Calculated properties

PET-OMat-S (machine-learned potential) run on HfVGa (Imma), Ti substituting for V, 1 in 12 finished: substitution energy = -0.10 eV
HSE06 hybrid DFT run on ordered In0.5Al0.5S (Ima2, #46), Zn_Al, substituted fraction x = 1/8 (remark: doubtful: it includes the strain energy of another functional's geometry) finished: substitution energy = 1.73 eV
r2SCAN meta-GGA run on eldfellite (FeNaS2O8), neutral Fe_S, 36 atoms per supercell (remark: not the ground state) finished: mean outward shift of the defect site's first shell of neighbours = 0.159 Å, largest shift of a host atom = 0.216 Å
r2SCAN meta-GGA run on In3Ni2 (P-3m1, #164), Ru_Ni, substituted fraction x = 1/12 finished: lattice constant a = 4.400 Å, lattice constant c = 5.304 Å, mean distance from the doped site to its 11 nearest neighbours = 2.786 Å, change in volume per atom = 1.083 %
LDA (VWN) run on TaSr2O4 (I4/mmm, #139), (100) face, 10.0 Å thick film finished: density of states within about 0.2 eV of the Fermi level = 0.370 states/eV per atom
DFT (PBEsol) run on K2CsAt3 (P-3m1, #164), (11-20) face, 10.4 Å thick film finished: electron affinity = 2.24 eV
vdW-DF-C09 run on TiAl2PbO6 (C2/c, #15), (001) face, 5.5 Å thick film finished: ionization potential = 5.98 eV
DFT (PBEsol) run on spinel CdSc2S4 (remark: doubtful) finished: mean electronic relative permittivity = 7.677, long-wavelength refractive index (mean over directions) = 2.771
MACE-MPA-0 (machine-learned potential) run on Hf5Si3 (P63/mcm, #193), Cu_Si, substituted fraction x = 1/12 finished: substitution energy = 1.83 eV
r2SCAN+D3(BJ) run on Ga8Cu4Y (C2/m, #12), neutral C_i, vs. pure elements, 26 atoms/cell finished: formation energy = 2.26 eV
DFT (PBEsol) run on wolframite WNiO4 finished: lattice constant a = 4.532 Å, lattice constant b = 5.625 Å, lattice constant c = 4.907 Å [expt.: a = 4.599, b = 5.664, c = 4.91 Å (powder X-ray diffraction, on the paper's own axes)]
r2SCAN meta-GGA run on Zn3Hg2Se3Te2 (Cm, #8), Mg_Zn (site 1 of 3), substituted fraction x = 1/9 finished: lattice constant a = 14.26 Å, lattice constant b = 4.273 Å, lattice constant c = 10.49 Å, mean distance from the doped site to its 4 nearest neighbours = 2.706 Å, change in volume per atom = 1.075 %